tetragonal Be2CuScTe4 (space group I-42m, #121) / r²SCAN / elastic Debye temperature θD 220.6 K
monoclinic nickel monosilicide (space group C2/m, #12) / r²SCAN / elastic Debye temperature θD 575.7 K [observed: NiSi (Pnma): Debye temperature = 497 K (single crystal, calorimetric, T^3 term of the low-temperature specific heat)]